| compound | symmetry | system | theory | remark | result | measured |
|---|---|---|---|---|---|---|
| Li₂BaTe₂ | I4/mmm | - | PBEsol+D3(BJ) | - | E_f -1.33 eV/atom | - |
| BaGaNbO₅ | C2/c | - | DFT (PBEsol) | - | E_f -2.64 eV/atom | - |
| ZrNb₄ | C2/m | - | PET-OMat-S (machine-learned potential) | without LO-TO splitting | highest Γ-point phonon frequency 175 cm-1 | - |
| CaSnN₂ | I-42d | - | hybrid DFT (HSE06) | without LO-TO splitting | highest Γ-point phonon frequency 686 cm-1 | - |
| LaPdSi | I4₁md | - | DFT (r2SCAN) | - | calculated band gap E_g 0.00 eV | - |
| Pb₅SSe₃Te | R3m | - | SevenNet-l3i5 (machine-learned potential) | - | Voigt–Reuss–Hill shear modulus 21.49 GPa; Young's modulus E in the Hill approximation 55.55 GPa; c11 71.55 GPa; c12 26.88 GPa; c13 35.68 GPa; c33 62.56 GPa | - |
| NaCl-type indium monoselenide | - | +1.5% isotropic strain within the (001) plane | TPSS | doubtful: the k-mesh, or the interpolation on it, may be too coarse | V/N 25.9 A^3/atom | - |
| Cd2BiSbO6 | R-3 | - | hybrid DFT (HSE06) | - | E_f -1.21 eV/atom | - |
| ScGaAl₂N₄ | Cmmm | uniaxial [100] strain of -1.5% | hybrid DFT (HSE06) | - | a-axis lattice constant 5.849 Å; b-axis lattice constant 8.465 Å; c-axis length 2.988 Å; crystallographic density D_x 5.043 g/cm^3; mean nearest-neighbour distance 2.080 Å; smallest first-neighbour distance of aluminum 2.091 Å | - |
| K₂LiScI₂Br₄ | I4/m | - | DFT (PBEsol) | - | B_0 20 GPa | - |
| Os₂B₃ | P6₃/mmc | - | LAK | - | electronic DOS in a window of about ±0.2 eV centered on the Fermi energy 0.168 states/eV per atom | - |
| alpha-KHF2 | I4/mcm | - | DFT (PBEsol) | - | lowest q = 0 optical phonon frequency ν_opt (minus sign if imaginary) 103.0 cm-1 | - |
| Rb₂H₂Se | C2/c | - | DFT (LDA) | - | B_0 20 GPa | - |
| HfRhPdSn | F-43m | same cell size and shape as HfRhNiSn | DFT (PBEsol) | - | electronic DOS in a window of about ±0.2 eV centered on the Fermi energy 0.553 states/eV per atom; average v_F 4.040 10⁵ m/s; intraband plasma frequency ω_p (isotropic average) 3.849 eV; directionally averaged resistivity–mean free path product 14.09 10⁻¹⁶ Ω m² | - |
| PbHg4Se4Te | I-4m2 | - | DFT (r2SCAN) | - | E_f -0.26 eV/atom | - |
| WC-type ZrS | P-6m2 | +1% biaxial strain in the (10-10) plane | HISS | - | V/N 17.7 A^3/atom | unstrained ZrS (P4/nmm): volume 19.88 Å³/atom (diffraction) |
| rock-salt MgSe | Fm-3m | - | DFT (PBEsol) | - | V/N 20.2 A^3/atom | - |
| In4AlN4Sb | R3m | - | DFT (PBEsol) | doubtful: the cell is unstable against strain in DFT | c11 154.0 GPa; c12 84.40 GPa; c13 30.42 GPa; c33 83.12 GPa; c44 -58.41 GPa | - |
| hafnium titanate (HfTiO₄) | P2₁/m | - | hybrid DFT (HSE06) | - | calculated band gap E_g 4.46 eV | HfTiO4 (orthorhombic, Pbcn): optical gap 3.42 eV (film, annealed, indirect allowed transition, XPS Hf:Ti 0.38:0.62, optical absorption) |
| strontium nitride iodide (Sr₂NI) | P6₃/mmc | at a pressure of 0.5 GPa | DFT (LDA) | - | calculated band gap E_g 1.78 eV | - |
| Ba₃MgSe₄ | Pm-3m | - | DFT (r2SCAN) | - | calculated band gap E_g 0.78 eV | - |
| Li2BaSrSb2 | P-3m1 | - | DFT (PBEsol) | - | V/N 28.8 A^3/atom | - |
| SrLaLiSSe₂ | Cmcm | - | r²SCAN+D3(BJ)-ATM | - | hole conductivity effective mass (directional harmonic mean) 0.784 m₀ | - |
| TaIr2B4 | Immm | on the lattice of TaCo2B4 | hybrid DFT (HSE06) | without LO-TO splitting | highest Γ-point phonon frequency 986 cm-1 | - |